According to DFT-PBEsol, CaLa2O6Zr (space group R3) (remark: without LO-TO splitting) has a highest-frequency Γ mode without LO–TO splitting of 641 cm-1.
At the SevenNet-0 (machine-learned potential) level, H4MgPt (space group Immm) (remark: doubtful: it relaxed to a cell whose proportions differ from the given one's by over 8%; without LO-TO splitting) shows a highest-frequency Γ mode without LO–TO splitting of 2378 cm-1.
At the DFT-PBEsol level, ordered Sc0.25Al0.75N (space group P3m1) (-1% equibiaxial strain in (0001)) (remark: without LO-TO splitting) shows a highest-frequency Γ mode without LO–TO splitting of 805 cm-1.
According to DFT-PBEsol, zinc-blende SZn (uniaxially strained by +2% along [110]) (remark: without LO-TO splitting) has a highest-frequency Γ mode without LO–TO splitting of 279 cm-1. Measurements on unstrained SZn (F-43m) find a highest zone-centre phonon of 278 cm⁻¹ (at 16 K, by Raman scattering).